Q: What does HISS+SOC give for La4Ni3PtBi4 [P-43m]?
A: The enthalpy of mixing ΔH$_{mix}$ from the F$\bar{4}$3m end members LaNiBi and LaPtBi is 7.667 meV per atom.

Q: What does r2SCAN+SOC give for tetragonal ZnZr$_3$Ti$_2$ [P4/mmm] (keeping the MgZr$_3$Ti$_2$ lattice)?
A: The electronic density of states near the Fermi level (within about 0.2 eV) is 1.284 states/eV per atom.

Q: What does r²SCAN give for monoclinic Sc$_2$In$_2$AlN$_5$ [C2/m]?
A: The m$_h$* (harmonic average over directions) is 0.723 m_e.

Q: What does vdW-DF3-opt2 give for MgS2 [Pa-3] (-2% biaxial strain in the (001) plane)?
A: The strain energy is 6.832 meV per atom and the average in-plane stress (σ$_{xx}$ + σ$_{yy}$)/2 (tensile > 0) is -3.003 GPa.

Q: What does PET-OMat-S+D3(BJ) (machine-learned potential) give for rhombohedral YScIn$_2$N$_4$ [R$\bar{3}$m]?
A: The bulk modulus B is 172 GPa.

Task: estimate the optB86b-vdW result for cubic Rh$_3$Ru [Pm$\bar{3}$m].
Answer: atomic volume 13.7 Å³ per atom

Q: What does r²SCAN give for hexagonal VIrPd [P6$_3$/mmc] (remark: without LO-TO splitting)?
A: The highest phonon wavenumber at q = 0 (without LO–TO splitting) is 262 cm^-1.

Q: What does r²SCAN give for TiMoGe4 [C2/m]?
A: The atomic volume is 15.5 Å³ per atom.

Q: What does HSE06 give for tetragonal Zn$_2$BC$_2$ [I4/mmm]?
A: The lowest zone-center optical phonon frequency (negative if imaginary) is 131.1 cm^-1.

Q: What does HSE06 give for trigonal GaAl$_2$N$_3$ [P3m1] (P = 1.5 GPa)?
A: The calculated minimum direct band gap is 4.402 eV.
Experimentally, GaAl2N3 (alloy, P63mc) has a band gap of 4.87 eV (film, optical transmittance and reflectance).

Q: What does r²SCAN give for CdZnSi2Sb4 [I-4] (remark: doubtful)?
A: The effective mass of electrons is 0.05 m_e.

Task: estimate the r2SCAN+D3(BJ)-ATM result for Sr4SeS5 [Cm].
Answer: atomic volume 25.9 Å³ per atom

Q: What does N12 give for orthorhombic Hf$_2$MoN [Immm]?
A: The enthalpy of formation is -0.65 eV atom⁻¹.

Task: estimate the SCAN result for trigonal MnBiSbO$_6$ [P312] (remark: doubtful: it includes the strain energy of another functional's geometry).
Answer: enthalpy of mixing ΔH$_{mix}$ from the P$\bar{3}$1m end members MnSb$_2$O$_6$ and MnBi$_2$O$_6$ 40.13 meV per atom

Q: What does SevenNet-0 (machine-learned potential) give for YTiB₄ [#71]?
A: The G$_{VRH}$ is 123.8 GPa, the polycrystalline Young's modulus (Hill) is 303.6 GPa, the VRH Poisson's ratio is 0.226, the polycrystalline longitudinal sound velocity is 8.455 km s⁻¹, the S-wave velocity of the polycrystalline material is 5.032 km s⁻¹ and the Debye temperature Θ$_D$ from the average sound velocity is 765.1 K.

Q: What does GGA-PBEsol give for tetragonal Cs$_3$KS$_2$ [P$\bar{4}$m2]?
A: The Debye temperature Θ$_D$ from the average sound velocity is 127.4 K.

Q: What does HSE06 give for cubic KZnF$_3$ (P = 5 GPa)?
A: The atomic volume is 12.8 Å³ per atom.
In experiments on KZnF3 (Pm-3m) at ambient pressure, the volume is 13.29 Å³/atom (diffraction).

Q: What does PET-OMAD-S (machine-learned potential) give for tetragonal Cs$_3$KSe$_2$ [P$\bar{4}$m2]?
A: The bulk modulus B is 15 GPa.

Task: estimate the r²SCAN result for orthorhombic PdP$_2$O$_6$ [Pmna].
Answer: lattice parameter along the a axis 12.49 angstrom, lattice parameter b 4.583 angstrom, unit cell dimension c 4.272 angstrom, mass density 3.589 g cm⁻³, average nearest-neighbor distance 1.575 angstrom and average distance from O to the nearest atom 1.529 angstrom
In the lab, it shows a = 12.472, b = 4.571, c = 4.233 Å (diffraction, on the paper's own axes).

Q: What does r²SCAN give for trigonal Al$_3$NAs$_2$ [P3m1]?
A: The atomic volume is 18.3 Å³ per atom.

Task: estimate the GGA-PBEsol result for rhombohedral Cd$_3$Hg$_2$S$_3$Se$_2$ [R3m].
Answer: elastic modulus C$_{44}$ 13.84 GPa, VRH Poisson's ratio 0.373, polycrystalline longitudinal sound velocity 3.534 km s⁻¹, S-wave velocity of the polycrystalline material 1.589 km s⁻¹ and Debye temperature Θ$_D$ from the average sound velocity 179.1 K

Q: What does GGA-PBEsol give for monoclinic Mg$_4$InGaNb$_2$N$_8$ [Pm]?
A: The m$_h$* (harmonic average over directions) is 1.791 m_e, the G$_{VRH}$ is 56.30 GPa, the polycrystalline Young's modulus (Hill) is 148.5 GPa, the VRH Poisson's ratio is 0.319 and the polycrystalline longitudinal sound velocity is 6.789 km s⁻¹.

Q: What does GGA-PBEsol give for rhombohedral In$_3$Ga$_2$As$_5$ [R3m]?
A: The atomic volume is 26.0 Å³ per atom.

Q: What does HSE06 give for Pt2SeS [Fmmm] (-1.5% uniaxial strain along [100])?
A: The atomic volume is 19.9 Å³ per atom.

Q: What does PET-MAD-S 1.6 (machine-learned potential) give for Mo2CSi [Imm2]?
A: The bulk modulus B is 282 GPa.

Q: What does GGA-PBEsol give for cubic Zr$_6$PtPd [Pm$\bar{3}$]?
A: The electrical resistivity at 300 K is 71.9 micro-ohm cm.

Q: What does HSE06 give for rhombohedral SrIrGe$_2$ [R$\bar{3}$m] (ε$_{biax}$ = +1.5% in the (0001) plane)?
A: The calculated energy gap is 0.00 eV.

Task: estimate the r²SCAN result for Li3VO4 [I-42m].
Answer: enthalpy of formation -2.54 eV atom⁻¹

Q: What does GGA-PBEsol give for orthorhombic NaLi$_2$Sb [Amm2] (remark: doubtful)?
A: The m$_h$* (harmonic average over directions) is 0.459 m_e.

Task: estimate the GGA-PBEsol result for orthorhombic ZnSb$_2$ [Immm] (keeping the MgSb$_2$ lattice).
Answer: electronic density of states near the Fermi level (within about 0.2 eV) 0.467 states/eV per atom

Task: estimate the r²SCAN result for monoclinic Sc$_3$Se$_2$S$_2$ [C2/m] (ε$_{biax}$ = +1% in the (001) plane).
Answer: lowest zone-center optical phonon frequency (negative if imaginary) 102.6 cm^-1

Task: estimate the PET-OMAD-S (machine-learned potential) result for trigonal In$_4$Ga$_2$N$_3$As$_3$ [P3m1].
Answer: elastic modulus C$_{44}$ 23.09 GPa, VRH Poisson's ratio 0.359, empirical-model Hv 3.774 GPa, polycrystalline longitudinal sound velocity 4.319 km s⁻¹, S-wave velocity of the polycrystalline material 2.025 km s⁻¹ and Debye temperature Θ$_D$ from the average sound velocity 251.5 K